First-principles data

With PW91, we obtain for a (11-20) slab of hexagonal CdPb (space group P-6m2, #187) (10.2 Å thick) a theoretical E_gap of 0.00 eV.
Calculations on α-cristobalite silica with mBJ yield a theoretical E_gap of 8.64 eV. Measurements on SiO2 (amorphous, fused silica) find a band gap of 9.0 eV (298 K).
Calculations on a 2D slab of Sn₂Ge₂Se₅O₃ with PW91 yield a theoretical E_gap of 0.00 eV.
Calculations on monoclinic ordered ZrSe₁.₅S₀.₅ (space group Cm, #8) with PBE0@PBE (remark: doubtful: the step to a band edge, which was taken from another method's bands, may not hold here) yield a theoretical E_gap of 1.56 eV.
With GGA-PBEsol, we obtain for a (010) slab of orthorhombic In₃AsSb₂ (space group Imm2, #44) (20.3 Å thick) (remark: doubtful: the gap is so narrow that the bands may be crossed or inverted) a theoretical E_gap of 0.14 eV.
With HSE06@PBE, we obtain for cubic LiCa₄B₃N₆ (space group Im-3m, #229) a theoretical E_gap of 3.42 eV.
Calculations on orthorhombic ordered W₀.₅Mo₀.₅ (space group Amm2, #38) with r²SCAN yield a theoretical E_gap of 0.00 eV.
Calculations on monoclinic Ta₂MoCN₂ (space group Pm, #6) with SCAN yield a theoretical E_gap of 0.00 eV.
With GW (G0W0@PBE), we obtain for orthorhombic GaAlNP (space group Pmc2₁, #26) a theoretical E_gap of 1.69 eV.
Calculations on a (001) slab of laurite (ruthenium disulfide) (5.6 Å thick) with HSE06 yield a theoretical E_gap of 2.03 eV. Experiment gives bulk RuS2 (laurite, Pa-3) a band gap of 1.4 eV (approximate value).
Calculations on the (001) surface of alpha-PbO2-type SnO2 (space group Pbcn) (5.3 Å film) with GGA-PBEsol yield a theoretical E_gap of 1.02 eV. Experiment gives SnO2 (Pbcn) a band gap of 3.74 eV (film, optical transmission).
Calculations on a (11-20) slab of rhombohedral CdScInO₄ (space group R3m, #160) (5.2 Å thick) with GGA-PBE yield a theoretical E_gap of 1.32 eV.
Calculations on monoclinic InGa₂AlP₃N (space group Pm, #6) with GGA-PBEsol yield a theoretical E_gap of 0.00 eV.
With GGA-PBE, we obtain for a (001) slab of orthorhombic TiPtSi (space group Pnma, #62) (11.1 Å thick) a theoretical E_gap of 0.00 eV.
Calculations on TaVO5 (space group P21/m) with GGA-PBEsol yield a theoretical E_gap of 1.80 eV.
With HSE06@PBE, we obtain for trigonal ordered Ga₀.₅Al₀.₅N (space group P3m1, #156) a theoretical E_gap of 4.40 eV.